When bulk HfO2 (phase not stated) is measured, the band gap is 5.55 eV.
Q: What does HSEsol give for the (100) facet of hafnia [Pca2<sub>1</sub>, orthorhombic] (5.2-Å-thick slab) (remark: doubtful: the cells may differ in a second way, such as a distortion that only some of them made, so their differences needn't come from the stated change)?
A: The computed E<sub>gap</sub> is 5.57 eV.

Task: estimate the HSE06@PBE result for the (101) facet of bismuth oxysulfide [I4/mmm, tetragonal] (11.1-Å-thick slab).
Answer: computed E<sub>gap</sub> 2.52 eV

Q: What does r2SCAN give for the (110) facet of rutile-type rhodium dioxide (12.7-Å-thick slab)?
A: The computed E<sub>gap</sub> is 0.00 eV.

Task: estimate the PBEsol result for the (0001) facet of InCu<sub>3</sub>O<sub>2</sub> [R-3m, rhombohedral] (9.8-Å-thick slab).
Answer: computed E<sub>gap</sub> 0.23 eV

Q: What does HSE06 give for HfI4 [P2/c]?
A: The computed E<sub>gap</sub> is 2.86 eV.

Q: What does LDA give for Sr<sub>2</sub>HfSnO<sub>6</sub> [I4/m, tetragonal]?
A: The computed E<sub>gap</sub> is 4.10 eV.

In experiments on bulk Si3N4 (amorphous), the band gap is 5.0 eV (298 K).
Task: estimate the HSE06@PBE result for the (0001) facet of beta-silicon nitride [P6<sub>3</sub>/m, hexagonal] (4.4-Å-thick slab).
Answer: computed E<sub>gap</sub> 2.70 eV

In the lab, bulk HfS2 (P-3m1) shows a band gap of 1.96 eV (indirect).
Task: estimate the HSE06 result for a two-dimensional (2D) nanosheet of 1T-hafnium disulfide [P-3m1, trigonal] (thickness of 4 layers).
Answer: computed E<sub>gap</sub> 1.88 eV

Task: estimate the HSE06@PBE result for a two-dimensional (2D) nanosheet of SnGeBi<sub>4</sub>Te<sub>8</sub> [C2/m, monoclinic] (1L nanosheet).
Answer: computed E<sub>gap</sub> 1.04 eV

Task: estimate the PBE+D3(BJ) result for a two-dimensional (2D) nanosheet of In<sub>6</sub>Te<sub>2</sub>Se<sub>3</sub>S [Cm, monoclinic] (1L nanosheet).
Answer: computed E<sub>gap</sub> 1.59 eV

Task: estimate the HSE06 result for a sheet of SnPtS4.
Answer: computed E<sub>gap</sub> 2.17 eV

Experimentally, bulk Sb2SeTe2 (alloy, R-3m) has a band gap of 0.42 eV (98 K, FTIR).
Task: estimate the HSE06@PBE result for a sheet of Sb2SeTe2 [R3m] (1 layer).
Answer: computed E<sub>gap</sub> 1.18 eV

Task: estimate the HSE06 result for Mg<sub>3</sub>ZnO<sub>4</sub> [C2/m, monoclinic].
Answer: computed E<sub>gap</sub> 5.07 eV

Q: What does PBEsol give for TaWN2 [Pmm2]?
A: The computed E<sub>gap</sub> is 0.00 eV.

Task: estimate the PBE result for a (11-20) film of LiGaTe2 (about 11 Å thick (on the ordered crystal's own axes)).
Answer: computed E<sub>gap</sub> 0.68 eV

Task: estimate the HSE06 result for the (110) facet of Cu<sub>4</sub>OSe [P-43m, cubic] (13.2-Å-thick slab).
Answer: computed E<sub>gap</sub> 1.42 eV

Experimentally, AlN (F-43m) has a band gap of 5.34 eV (zincblende).
Q: What does HSE06@PBE give for 3C-aluminum nitride?
A: The computed E<sub>gap</sub> is 4.61 eV.

Task: estimate the PBEsol result for Nb<sub>6</sub>CdIn [Pm-3, cubic].
Answer: computed E<sub>gap</sub> 0.00 eV

Task: estimate the PBE result for a thin (0001)-oriented layer of silver (thickness of about 14 Å, with substitution of the outermost Ag by Fe).
Answer: computed E<sub>gap</sub> 0.00 eV

Measurements on ZnO (P63mc) find a band gap of 3.2 eV (300 K).
Q: What does PBEsol give for rock salt zinc oxide?
A: The computed E<sub>gap</sub> is 0.88 eV.

Experiment gives Zr2CS (P63/mmc) a band gap of 0 eV (211 MAX phase, hexagonal, metallic, no gap).
Task: estimate the revPBE result for zirconium carbosulfide MAX phase [P6<sub>3</sub>/mmc, hexagonal].
Answer: computed E<sub>gap</sub> 0.00 eV

Measurements on bulk ZrTiO4 (alloy, Pbcn) find a band gap of 3.65 eV (diffuse reflectance at room temperature).
Q: What does HSE06 give for the (100) facet of zirconium titanate [Pmn2<sub>1</sub>, orthorhombic] (7.8-Å-thick slab)?
A: The computed E<sub>gap</sub> is 5.48 eV.

Measurements on GaN (wurtzite, P63mc) find a band gap of 3.39 eV (298 K).
Task: estimate the PW91 result for rock salt gallium nitride.
Answer: computed E<sub>gap</sub> 0.56 eV

Q: What does HSE06@PBE give for the (10-11) facet of Hf<sub>2</sub>P<sub>2</sub>S [P-3m1, trigonal] (6.2-Å-thick slab)?
A: The computed E<sub>gap</sub> is 0.96 eV.